Calculated properties

| crystal | space group | functional | remark | formation energy per atom [eV/atom] | measured |
|---|---|---|---|---|---|
| Hf2Cu2GaSiAs2 | #115 | mBEEF | - | -0.5 | - |
| Ni2AgAl4 | #160 | r2SCAN+rVV10 | doubtful: it includes the strain energy of another functional's geometry | -0.1 | - |
| La2Cr2C3 | #12 | optPBE-vdW | - | -0.3 | - |
| Ba2Mg6Si2Ge | Imm2 | PBEsol | - | -0.3 | - |
| Au2Ag2Ga | P4/mbm | SevenNet-l3i5 (machine-learned potential) | - | -0.1 | - |
| La3SnC2 | I4/mmm | PBEsol | - | -0.1 | - |
| Ta3MoN2 | #156 | HSE06 | - | -0.7 | - |
| V5Pd2 | #139 | PBEsol | - | -0.2 | - |
| TaPt6Sn | #123 | PET-MAD-S 1.6 (machine-learned potential) | - | -0.6 | - |
| Lu2SbO2 | #139 | BLYP | doubtful: it includes the strain energy of another functional's geometry | -2.7 | - |
| Ru7Mn3 | #156 | PET-OMat-S (machine-learned potential) | - | 0.0 | - |
| Pd8Ge | #139 | mBEEF | - | -0.2 | - |
| MoAu5 | #65 | optB86b-vdW | not the ground state; doubtful: it includes the strain energy of another functional's geometry | 0.3 | - |
| Co4CuIn | #216 | r2SCAN | - | 0.2 | - |
| Ti2TaSi3 | #65 | r2SCAN | - | -0.4 | - |
| PdCo2Sn2 | #51 | r2SCAN | doubtful: it includes the strain energy of another functional's geometry | -0.1 | - |
| C28H26Ge2 | #2 | rVV10 | - | 0.0 | - |
| MgAl2SiO6 | #146 | RPA@r2SCAN | - | -3.2 | - |
| ordered In2.5Ga0.5S4 | #82 | PBEsol | - | -0.5 | - |
| NaZr2Cl6 | #162 | PBEsol | - | -1.7 | - |
| LuCuP2 | #129 | r2SCAN+SOC | - | -0.9 | - |
| PdSe2 | Pa-3 | PET-OMAD-S (machine-learned potential) | doubtful: it includes the strain energy of another functional's geometry | -0.3 | - |
| TiRu4In | #216 | HSE06 | - | 0.0 | - |
| Be2Cd3SSe4 | #44 | PET-MAD-S 1.6+D3(BJ) (machine-learned potential) | - | -0.8 | - |
| Rh2CoRuAl4 | R-3m | PBEsol | - | -0.9 | - |
| C8H7BrO2Ru | #2 | rVV10 | - | -0.3 | - |
| Bi2S2Te | I4/mmm | PBEsol | - | -0.2 | - |
| FePt3 | #123 | WC | not the ground state | -0.1 | FePt3 (Pm-3m): formation enthalpy -82.6 kJ/mol, or -0.214 eV per atom (give or take 0.024) |
| Ca2SiS4 | P21/m | PBEsol | - | -1.5 | - |
| ZrPt3SSe7 | #8 | rev-vdW-DF2 | - | -0.6 | - |
| NbGeO4 | #65 | RPA@r2SCAN | - | -2.2 | - |
| Zr8C4O | P-4m2 | SevenNet-l3i5 (machine-learned potential) | - | -0.9 | - |